Computed values

| Crystal | Space group | System | Method | Remark | Result | experiment |
|---|---|---|---|---|---|---|
| VInAsF6 | P3, trigonal | - | mBJ | - | CBM effective mass 2.14 m0 | - |
| Al2S2Te | I41md | - | PET-OMAD-S (machine-learned potential) | - | G_Hill 21.14 GPa; isotropic Young's modulus in the Voigt–Reuss–Hill (VRH) scheme 51.25 GPa; elastic tensor component C11 74.25 GPa; elastic tensor component C12 7.29 GPa; elastic tensor component C13 14.82 GPa; elastic tensor component C33 47.70 GPa | - |
| CoNiHg2 | P4/mmm | - | DFT-LDA | not the ground state; doubtful: it relaxed to a cell whose proportions differ from the given one's by over 8% | electronic density of states near the Fermi level (within about 0.2 eV) 0.792 states/eV per atom; average vF 2.830 10⁵ m/s; maximum atom-resolved spin moment 0.000 μB | - |
| ordered BeHgS0.5Te1.5 | Pmm2, orthorhombic | - | PET-MAD-S 1.6 (machine-learned potential) | - | mean atomic volume 26.3 Å^3/atom | - |
| ordered Mg0.25Zn1.75Si | P-43m, cubic | - | BEEF-vdW | - | mean atomic volume 18.0 Å^3/atom | - |
| Rb3K3Hg3Te2Se | Imm2, orthorhombic | under an applied pressure of 1 GPa | DFT (PBEsol) | - | orientationally averaged electronic relative permittivity εr,∞ 6.951; long-wavelength index of refraction (isotropic average) 2.636 | - |
| TaNbMo10 | C2/m | - | HSE12s | - | electronic density of states near the Fermi level (within about 0.4 eV) 0.415 states/eV per atom; NbMo5–TaMo5 mixing energy (Cmmm endmembers as reference) -0.141 meV atom⁻¹ | - |
| NaLuRuH6 | F-43m, cubic | +2.25% shear, axes [110] and [001] | DFT (PBEsol) | without LO-TO splitting | highest-frequency Γ mode without LO–TO splitting 1866 1/cm | - |
| alpha-Ta2C | P-3m1 | - | optB88-vdW | - | mean atomic volume 13.9 Å^3/atom | volume = 13.77 Å³/atom (293 K, diffraction) |
| Rb2BaPtO4 | I-4m2, tetragonal | keeping the K2BaPtO4 lattice | DFT (PBEsol) | - | minimum optical phonon frequency ω_min at the Γ point (imaginary modes negative) 45.29 1/cm | - |
| YNaSSe | Cmmm | - | MACE-MPA-0 (machine-learned potential) | - | bulk elastic modulus 52 GPa | - |
| CdCo3Al2 | P4/mmm, tetragonal | - | AM05 | - | formation energy -0.29 eV per atom | - |
| Cu3Sc3SiSe8 | P-4 | -2.4% biaxial strain in the (001) plane | PET-OMAD-S (machine-learned potential) | without LO-TO splitting | highest-frequency Γ mode without LO–TO splitting 401 1/cm | - |
| CrAs2 | C2/m, monoclinic | - | LDA (VWN) | - | electronic density of states near the Fermi level (within about 0.2 eV) 0.490 states/eV per atom | - |
| TaPt | Cmcm, orthorhombic | under biaxial strain of -3% in the (010) plane | DFT (r2SCAN) | - | lattice parameter a 2.718 Å; lattice constant b 10.68 Å; lattice parameter c 4.435 Å; ρ_calc 19.40 g cm⁻³; mean NN distance 2.718 Å; shortest bond length from Ta to its first coordination sphere 2.718 Å | - |
| ordered RbCd0.5Zn0.5As | P-6m2, hexagonal | - | DFT (PBEsol) | - | bulk elastic modulus 30 GPa | - |
| ScPbIO6 | P312, trigonal | - | DFT (PBEsol) | - | Debye temperature from elastic constants 339.9 K | - |
| MgAl2Se2S2 | P2 | - | DFT (PBEsol) | - | reciprocal of the direction-averaged inverse hole effective mass 1.090 m0; G_Hill 20.56 GPa; isotropic Young's modulus in the Voigt–Reuss–Hill (VRH) scheme 53.48 GPa; highest zone-center phonon frequency of the computed cell 457.3 1/cm; MgAl2Se4–MgAl2S4 mixing energy (P-42m endmembers as reference) 2.318 meV atom⁻¹; ν (Hill average) 0.301 | - |
| AlB4N5 | R3m, rhombohedral | - | DFT (r2SCAN) | - | reciprocal of the direction-averaged inverse hole effective mass 0.931 m0 | - |
| RbPbTlBr6 | P312, trigonal | - | DFT (PBEsol) | without LO-TO splitting | highest-frequency Γ mode without LO–TO splitting 145 1/cm | - |
| ordered ZnS0.25Te0.75 | Amm2, orthorhombic | - | DFT (PBEsol) | - | minimum optical phonon frequency ω_min at the Γ point (imaginary modes negative) 41.07 1/cm; mean phonon thermal conductivity κph at a temperature of 300 K 8.336 W/(m·K); direction-averaged lattice contribution to the thermal conductivity at 300 K with every element isotopically pure 8.605 W/(m·K) | - |
| ordered PtGe0.5Si0.5 | Cm, monoclinic | keeping the Sn2GeSi lattice | rSCAN | - | electronic density of states near the Fermi level (within about 0.2 eV) 0.395 states/eV per atom | - |
| Pt2ZnAl | P4/mmm, tetragonal | - | DFT (r2SCAN) | - | electronic density of states near the Fermi level (within about 0.4 eV) 0.226 states/eV per atom | - |
| LaZr2Ir2 | I4/mmm, tetragonal | under an applied pressure of 3 GPa | DFT (r2SCAN) | - | mean atomic volume 22.3 Å^3/atom | - |
| AcAg2BS4 | I222, orthorhombic | -3.6% [100] uniaxial strain | PET-OMat-S (machine-learned potential) | - | minimum optical phonon frequency ω_min at the Γ point (imaginary modes negative) 23.08 1/cm | - |
| Mg2PN3 | Cmc21 | - | DFT (PBEsol) | - | low-frequency dielectric constant 9.7 | - |
| ordered Hf0.75Ti0.25S2 | C2/m, monoclinic | - | DFT (r2SCAN) | - | average distance from the S site to its 3 nearest neighbors 2.510 Å | - |
| Y2AsO2 | I4/mmm, tetragonal | - | hybrid DFT (HSE06) | - | electronic density of states near the Fermi level (within about 0.2 eV) 0.130 states/eV per atom; G_Hill 27.73 GPa; isotropic Young's modulus in the Voigt–Reuss–Hill (VRH) scheme 74.74 GPa; elastic tensor component C11 144.5 GPa; elastic tensor component C12 87.65 GPa; elastic tensor component C13 34.18 GPa | - |
| BaAgZn2 | Fm-3m | on the lattice of BaMgZn2 | DFT (r2SCAN) | - | mean NN distance 3.220 Å; average distance from the Ag site to its 8 nearest neighbors 3.220 Å | - |
| SrMg2H6 | P4/mmm | at 12 GPa | optB86b-vdW | - | calculated electronic band gap 2.66 eV | - |
| Pb3In2O5Se | P4/mmm | - | HSE12s | without LO-TO splitting | highest-frequency Γ mode without LO–TO splitting 699 1/cm | - |
| MgGa2Se4 | R-3m, rhombohedral | - | r2SCAN+D3(BJ) | - | CBM effective mass 0.14 m0 | - |